Simulation summary

| Compound | Space group | System | Theory | Volume [Å³ per atom] | measured |
|---|---|---|---|---|---|
| TiRu₂ intermetallic | Fd3̄m, No. 227 | - | WC | 15.1 | - |
| AuCaBi intermetallic | F4̄3m, No. 216 | - | rev-vdW-DF2 | 27.9 | volume = 26.80 Å³/atom (diffraction) |
| HfNiGe₂ (hafnium nickel germanide) | P4/nmm, No. 129 | - | DFT-HSE06 | 15.8 | - |
| Cl2 Cs2 I2 Sn1 | I4/mmm, No. 139 | (100) biaxial strain, ε = -0.8% | DFT-PBEsol | 40.6 | - |
| CaAuO2 | C2/m | - | PBEsol+D3 | 13.7 | - |
| Hf2PdAu3 | P4mm | - | r2SCAN+SOC | 17.8 | - |
| N1 O1 Sb1 | Cc, No. 9 | (001) biaxial strain, ε = -0.5% | DFT-HSE06 | 20.7 | - |
| W4GaGeC2 | P-6m2 | - | DFT-r2SCAN | 13.3 | - |
| Ge1 O8 Si3 | C2, No. 5 | - | DFT-PBEsol | 14.8 | - |
| Al4 As2 P1 Sb1 | I4̄2m, No. 121 | - | DFT-PBEsol | 23.7 | - |
| HfMoGa intermetallic | P4/nmm, No. 129 | - | r2SCAN+D3(BJ) | 17.1 | - |
| AuAg2Sn | I-4m2 | - | DFT (LDA) | 17.7 | - |
| TaVGe (tantalum vanadium germanide) | P4/nmm, No. 129 | - | DFT-PBEsol | 14.9 | - |
| Al1 Ga1 In3 N8 Sc3 | P2/m, No. 10 | - | PET-OMat-S (machine-learned potential) | 11.5 | - |
| SrZnCdF₆ (strontium zinc cadmium fluoride) | P312, No. 149 | - | DFT-r2SCAN | 15.4 | - |
| CaO (calcium oxide) | P4₂/mnm, No. 136 | - | DFT-PBEsol | 18.1 | CaO (Fm-3m): volume = 13.95 Å³/atom (298 K, diffraction) |
| Pd₂InGa intermetallic | P4/mmm, No. 123 | - | DFT-HSE06 | 16.0 | - |
| HfTi3O8 | P2/m | - | PET-OMat-S (machine-learned potential) | 11.2 | - |
| FrFeF₆ (francium iron fluoride) | R3̄m, No. 166 | - | DFT-PBEsol | 18.1 | - |
| As2 B1 In4 P1 Sb2 | Cm, No. 8 | (001) biaxial strain, ε = -2.4% | DFT-r2SCAN | 26.0 | - |
| Pb2 Se1 Te1 | R3̄m, No. 166 | - | GFN1-xTB (tight binding) | 28.0 | - |
| Ge2 Se5 Sn4 Te1 | P3m1, No. 156 | (112̄0) biaxial strain, ε = -0.5% | DFT-r2SCAN | 27.1 | - |
| KInO₂ (potassium indium oxide) | R3m, No. 160 | - | DFT-PBEsol | 14.5 | - |
| ZnScS2 | R-3m | - | DFT-r2SCAN | 17.5 | - |
| As4 Mg2 Si1 Sn1 | I4̄, No. 82 | - | SevenNet-l3i5 (machine-learned potential) | 26.4 | - |
| Hf₂GaSb₃ (hafnium gallium antimonide) | P4̄m2, No. 115 | pressurized to 3 GPa | DFT-PBEsol | 20.9 | - |
| Rb2AsF5 | I4mm | - | DFT-r2SCAN | 19.2 | - |
| MgSc2Pd3 | P4/mmm | - | PET-OMat-S (machine-learned potential) | 17.6 | - |
| BeMg₃O₄ (beryllium magnesium oxide) | I4̄2m, No. 121 | - | DFT (LDA) | 10.2 | - |
| As1 Ga1 In1 N1 | Pm, No. 6 | - | PET-OMat-S (machine-learned potential) | 19.7 | - |
| Pt₂CdZn intermetallic | Pmmm, No. 47 | - | DFT-HSE06 | 15.7 | Pt2CdZn (P4/mmm): volume = 15.22 Å³/atom (diffraction) |
| Ba2ZrS2Te2 | I4/mmm | - | DFT-r2SCAN | 31.9 | - |